Computed values

ORbSY (Pmm2) | LDA | theoretical min. direct gap 1.058 eV
InNaS2 (R-3m), cell parameters taken from NaBiS2 | LDA (VWN) | theoretical min. direct gap 1.296 eV
CaSe (Fm-3m), cell parameters taken from CaS | GW (G0W0 from PBE) | theoretical min. direct gap 4.434 eV; vs experiment: unstrained CaSe (Fm-3m): smallest direct gap = 4.9 eV (at an unstated temperature)
AlGaS3 (Pmn2_1) | PBE+D3(BJ) | theoretical min. direct gap 1.382 eV
Li2O (Fm-3m), at 4 GPa | GW (G0W0 from LDA) | theoretical min. direct gap 8.718 eV
Al4AsP3 (P-43m) | HSEsol | theoretical min. direct gap 1.886 eV
MgZnO2 (R3m), -4.5% biaxial strain in the (0001) plane | GW (G0W0 from PBE) | theoretical min. direct gap 3.362 eV; vs experiment: MgZnO2 (alloy, P63mc): band gap = 4.5 eV (film)
orthorhombic Se2Si | HSE06@PBE | theoretical min. direct gap 2.862 eV
BiLi2NbO6 (R3), (0001) in-plane biaxial strain of -3% | GGA-PBE | theoretical min. direct gap 1.728 eV
BiMg2SbYb (P3m1) | HSE (remark: 4f levels left out) | theoretical min. direct gap 1.480 eV
AgCu3O2 (R-3m), pressurized to 16 GPa | B3LYP | theoretical min. direct gap 2.264 eV
cubic GaP, +4.5% shear deformation between [110] and [001] | HSE06@PBE | theoretical min. direct gap 2.525 eV; vs experiment: unstrained GaP (F-43m): smallest direct gap = 2.78 eV (E0 end point of the alloy series)
InNbO6Sr2 (Fm-3m) | GGA-PBE | theoretical min. direct gap 3.690 eV
ScTlSe2 (R-3m), -3.6% uniaxial strain along [0001] | GGA-PBE | theoretical min. direct gap 0.633 eV
As2Ga3P (Cm), uniaxially strained by +2.4% along [001], zero transverse strain | GGA-PBE | theoretical min. direct gap 0.342 eV
K6Si2O7 (P21/c), +4.5% biaxial strain in the (100) plane, other dimensions held | r²SCAN | theoretical min. direct gap 3.785 eV